Simulation summary

[GGA-PBEsol] B2CS (space group R3m), +1.2% biaxial strain in the (11-20) plane: unit-cell parameter a = 2.914 Å, lattice parameter c = 14.99 Å, density = 2.991 g/cc, average nearest-neighbor distance ⟨dNN⟩ = 1.689 Å, min. C–1NN distance = 1.581 Å, longest center-to-vertex distance in the C coordination polyhedron = 1.716 Å
[GGA-PBE] RuCo3Si4 (space group R3), +1.5% biaxial strain in the (0001) plane: volume per atom = 11.8 Å3/atom
[vdW-DF2] Ge-I: volume per atom = 26.7 Å3/atom; vs experiment: volume 22.63 Å³/atom (diffraction)
[GGA-PBEsol] MoSiC2 (space group P3m1), +1% biaxial strain in the (10-10) plane: volume per atom = 11.6 Å3/atom
[MACE-MPA-0 (machine-learned potential)] wurtzite GaN: E_f = -0.54 eV/atom; vs experiment: formation enthalpy -37.7 kcal/mol (standard heat of formation extracted from N2 equilibrium pressure curve, equilibrium N2 pressure)
[r²SCAN] BaSrHf2O6 (space group Fm-3m): E_f = -3.73 eV/atom
[SCAN] Mn3FeSi4 (space group R3): density of electronic states g(E) within roughly 0.2 eV on either side of the Fermi level = 0.341 states/eV per atom, spin polarisation in the vicinity of the Fermi level = -62.49 %, highest spin magnetic moment among all atomic sites = 2.079 μB
[MACE-MPA-0 (machine-learned potential)] CoPtAl2 (space group P4/mmm): lowest Γ-point phonon frequency excluding acoustic modes (imaginary reported as negative) = 103.2 cm⁻¹
[PBE+D3(BJ)] BeSiCSe, free-standing 2D crystal (remark: doubtful): CBM depth below vacuum = 3.93 eV
[optB88-vdW] orthorhombic perovskite RbNbO3: lowest Γ-point phonon frequency excluding acoustic modes (imaginary reported as negative) = 37.37 cm⁻¹
[GGA-PBEsol] YIn2N3 (space group C2/c), -4.5% biaxial strain in the (001) plane: calculated VBM–CBM gap = 1.24 eV
[GGA-PBEsol] Al2Ga3P5 (space group R3m): density = 3.429 g/cc, average nearest-neighbor distance ⟨dNN⟩ = 2.358 Å, unit-cell parameter a = 3.854 Å, lattice parameter c = 47.20 Å, mean Al-site bond distance (CN = 4) = 2.363 Å
[PBE+U] Li3AuMn2O4 (space group Fddd): unit-cell parameter a = 6.705 Å, lattice parameter b = 7.629 Å, lattice parameter c = 19.26 Å
[GGA-PBEsol] Co3NiSi8 (space group Pmmm), +1.5% uniaxial strain along [100]: density of electronic states g(E) within roughly 0.4 eV on either side of the Fermi level = 0.279 states/eV per atom
[GGA-PBEsol] CsRbPtI6 (space group F-43m): bulk elastic modulus = 12 GPa
[GGA-PBE] InGaNAs (space group P3m1), +2.4% uniaxial strain along [1-100] (remark: doubtful: it includes the strain energy of another functional's geometry): strain energy per atom = -2.510 meV atom⁻¹